DFT results

1. SnGe<sub>7</sub>Si<sub>4</sub> (P1), biaxial ε<sub>∥</sub> = -0.8%, (001) plane: MACE-MPA-0 (machine-learned potential) (remark: without LO-TO splitting) highest-frequency Γ mode without LO–TO splitting 403 cm^-1
2. In<sub>3</sub>Al<sub>3</sub>Sb<sub>2</sub>As<sub>4</sub> (P3m1), under 2 GPa: r2SCAN meta-GGA cell volume per atom 26.9 Å^3/atom
3. BaAl<sub>2</sub>SnO<sub>6</sub> (R-3): DFT (PBEsol) cell volume per atom 14.2 Å^3/atom
4. TiTaGaC (P-3m1), biaxial ε<sub>∥</sub> = -1.5%, (0001) plane: HISS calculated electronic band gap 0.00 eV
5. CoCuSn<sub>8</sub> (C222), in the CuPtSn<sub>8</sub> lattice: DFT (PBEsol) wavenumber of the lowest-lying optical phonon at the Brillouin zone centre (negative if imaginary) 38.32 cm^-1
6. SrSnTeO<sub>6</sub> (P312): vdW-DF2 formation energy from the elements -1.93 eV atom⁻¹
7. Al<sub>2</sub>Te<sub>3</sub> (Cc): TASK calculated electronic band gap 2.63 eV; vs expt.: Al2Te3 (phase not stated): band gap = 2.5 eV
8. Na<sub>3</sub>AuO (Pm-3m): MACE-MPA-0 (machine-learned potential) isotropic aggregate V<sub>P</sub> 3.702 km/s, polycrystalline shear wave velocity 2.147 km/s, elastic Debye temperature θ<sub>D</sub> 259.3 K
9. MgInAlSe<sub>3</sub>S (P1): DFT (PBEsol) incompressibility 32 GPa
10. ZnSiO3 (P-1): optB88-vdW directionally averaged hole effective mass (harmonic mean) 2.352 mₑ
11. AgLa (Pm-3m), in the MgLa lattice: r2SCAN-L calculated electronic band gap 0.00 eV; vs expt.: unstrained AgLa (Pm-3m): band gap = 0 eV (a metal, no gap)
12. HfW<sub>2</sub>O<sub>8</sub> (P-3m1), biaxial ε<sub>∥</sub> = -1.6%, (0001) plane: HSE06+D3 cell volume per atom 16.6 Å^3/atom